Calculated properties

Within BEEF-vdW, Sc4Zr2Ti3Al19 (space group P4/mmm, #123) (remark: the magnetic order is undecided) is found to have a largest atomic moment of 0.25 μB, a magnetisation of 0.02 T, a size of the spin polarisation at Fermi level of 4 % and a lead of parallel spins over the best other order of 0.0 meV per magnetic atom.
Ni13FeO14 (space group C2/m, #12) was studied in r²SCAN+U, where its largest atomic moment equals 3.37 μB, its magnetisation equals 0.00 T and its lead of parallel spins over the best other order equals -106 meV per magnetic atom.
Within r²SCAN, CsCe12O24 (space group P-3m1, #164) (remark: the magnetic order is undecided) is found to have a largest atomic moment of 0.39 μB, a magnetisation of 0.02 T, a size of the spin polarisation at Fermi level of 79 % and a lead of parallel spins over the best other order of 0.0 meV per magnetic atom.
cubic perovskite SrMnO3 was studied in r²SCAN+U, where its largest atomic moment equals 2.51 μB, its magnetisation equals 0.00 T and its lead of parallel spins over the best other order equals -75 meV per magnetic atom. When it is measured, the ordered moment is 2.6 μB (for Mn, 77 K, neutron diffraction).
Cs2Au (space group P-3m1) was studied in r²SCAN+rVV10 (remark: the magnetic order is undecided), where its largest atomic moment equals 0.02 μB, its magnetisation equals 0.03 T and its size of the spin polarisation at Fermi level equals 13 %.
NbMo3Co4Si4 (space group C2, #5) was studied in r²SCAN, where its largest atomic moment equals 0.90 μB, its magnetisation equals 0.29 T, its size of the spin polarisation at Fermi level equals 13 % and its lead of parallel spins over the best other order equals 20 meV per magnetic atom.
Within r²SCAN, Tl4Ru4O13 (space group R-3m, #166) is found to have a largest atomic moment of 1.13 μB, a magnetisation of 0.00 T and a size of the spin polarisation at Fermi level of 0.00 %.
V3Ge2Si4 (space group C222, #21) was studied in r²SCAN (remark: the magnetic order is undecided), where its largest atomic moment equals 0.24 μB, its magnetisation equals 0.07 T, its size of the spin polarisation at Fermi level equals 15 % and its lead of parallel spins over the best other order equals 1 meV per magnetic atom.
Within r²SCAN, MnIn14TcO24 (space group P-1, #2) (remark: the magnetic order is undecided) is found to have a largest atomic moment of 4.19 μB, a magnetisation of 0.04 T and a lead of parallel spins over the best other order of -4 meV per magnetic atom.
Within r²SCAN, SrCo7Si3 (space group P4/nmm) (remark: the magnetic order is undecided) is found to have a largest atomic moment of 1.91 μB, a magnetisation of 0.00 T, a size of the spin polarisation at Fermi level of 0.00 % and a lead of parallel spins over the best other order of -2 meV per magnetic atom.
Ca6CoFe(SeO3)8 (space group I-4, #82) was studied in r²SCAN+U (remark: the magnetic order is undecided), where its largest atomic moment equals 3.35 μB, its magnetisation equals 0.13 T and its lead of parallel spins over the best other order equals 0.0 meV per magnetic atom.
Within r²SCAN, HfMnCo4 (space group F-43m, #216) is found to have a largest atomic moment of 3.76 μB, a magnetisation of 1.44 T, a size of the spin polarisation at Fermi level of 62 % and a lead of parallel spins over the best other order of 97 meV per magnetic atom.
B20 MnSi (space group P213) was studied in r²SCAN, where its largest atomic moment equals 2.19 μB, its magnetisation equals 1.00 T, its size of the spin polarisation at Fermi level equals 65 % and its lead of parallel spins over the best other order equals 59 meV per magnetic atom. In the lab, it shows an ordered moment of 0.4 μB (B20, for Mn, approximate, helical ordered state) and a saturation magnetisation of 0.188 T (field-induced saturation, low temperature).
PdIrO4 (space group P2/m) was studied in r²SCAN, where its largest atomic moment equals 0.43 μB, its magnetisation equals 0.00 T, its size of the spin polarisation at Fermi level equals 0.00 % and its lead of parallel spins over the best other order equals -33 meV per magnetic atom.
Within r²SCAN, Mn2SiN3 (space group Cmc21) is found to have a largest atomic moment of 3.50 μB, a magnetisation of 0.00 T, a size of the spin polarisation at Fermi level of 0.00 % and a lead of parallel spins over the best other order of -249 meV per magnetic atom.
Ca5Tc6O24 (space group C2, #5) was studied in r²SCAN (remark: the magnetic order is undecided), where its largest atomic moment equals 0.41 μB, its magnetisation equals 0.05 T, its size of the spin polarisation at Fermi level equals 100 % and its lead of parallel spins over the best other order equals -1 meV per magnetic atom.